| formula | symmetry | system | method | remark | result | measured |
|---|---|---|---|---|---|---|
| NbAs | I41md | on the lattice of NbP | DFT (LDA) | without LO-TO splitting | highest zone-center phonon 325 cm-1 | NbAs (I41md): highest zone-centre phonon = 268 cm⁻¹ (at room temperature, by Raman spectroscopy, on a single crystal) |
| bismuth oxide | P-3m1, trigonal | - | DFT-r2SCAN | - | density 10.07 g/cm³; mean distance to the nearest neighbour 2.374 Å; lattice constant a 3.864 Å; lattice constant c 5.942 Å; shortest distance from Bi to another atom 2.302 Å | Bi2O3 (α, P21/c): density = 9.39 g/cm³ |
| TaNb2N3 | I4/mmm, tetragonal | - | LAK | - | calculated band gap 0.00 eV | - |
| Hf2S3Se | P3m1, trigonal | - | r2SCAN+rVV10 | - | volume 23.1 Å³/atom | - |